DFT results

Ta$_4$CuNiAl$_4$ in Amm2; DFT-PBEsol (remark: without LO-TO splitting); top zone-centre optical mode: 353 1/cm
EuLaPd$_2$Sb$_2$ in P$\bar{3}$m1; DFT-PBEsol (remark: without LO-TO splitting); top zone-centre optical mode: 198 1/cm
BrK₂NaO in P4/mmm; DFT-PBEsol (remark: without LO-TO splitting); top zone-centre optical mode: 410 1/cm
calcium nitride hydride in P$\bar{3}$m1; DFT-PBEsol (remark: without LO-TO splitting); top zone-centre optical mode: 757 1/cm
Ga3BAs4 in P-4m2; PET-MAD-S 1.6+D3(BJ) (machine-learned potential) (remark: without LO-TO splitting); top zone-centre optical mode: 581 1/cm
YLuO$_2$H$_2$ in P$\bar{4}$m2; DFT-r2SCAN (remark: without LO-TO splitting); top zone-centre optical mode: 1203 1/cm
Mg$_2$PtO$_4$ in Cmmm; SG4 (remark: without LO-TO splitting); top zone-centre optical mode: 589 1/cm
W$_3$SiGe$_5$ in C2; DFT-PBEsol (remark: without LO-TO splitting); top zone-centre optical mode: 353 1/cm
zirconium fluoride in Fdd2; DFT-r2SCAN (remark: without LO-TO splitting); top zone-centre optical mode: 660 1/cm
CsRbLiAlH6 in P3m1; DFT-r2SCAN (remark: without LO-TO splitting); top zone-centre optical mode: 1489 1/cm
barium aluminum tantalate in Fm$\bar{3}$m; SevenNet-0 (machine-learned potential) (remark: without LO-TO splitting); top zone-centre optical mode: 739 1/cm
potassium aluminum molybdate in P$\bar{3}$m1; DFT-PBEsol (remark: without LO-TO splitting); top zone-centre optical mode: 997 1/cm; vs measured: highest zone-centre phonon = 1003 cm⁻¹ (powder, 295 K, Raman spectroscopy)
Sr$_3$Se$_2$Te in P$\bar{3}$m1; DFT-PBEsol (remark: without LO-TO splitting); top zone-centre optical mode: 175 1/cm
Cd$_3$In$_2$GaP$_3$Se$_3$ in Cm, under biaxial strain of +1.6% in the (010) plane; DFT-HSE06 (remark: without LO-TO splitting); top zone-centre optical mode: 341 1/cm
Ca$_3$Ga$_6$BiSb$_2$ in C2/m; DFT-r2SCAN (remark: without LO-TO splitting); top zone-centre optical mode: 200 1/cm
B2 iron monosilicide, (111) plane strained biaxially by +2%, remaining dimensions unchanged; DFT-PBEsol (remark: without LO-TO splitting); top zone-centre optical mode: 325 1/cm; vs measured: unstrained FeSi (cubic B20, P213): highest zone-centre phonon = 454 cm⁻¹ (single crystal, 4 K, far-infrared reflectivity)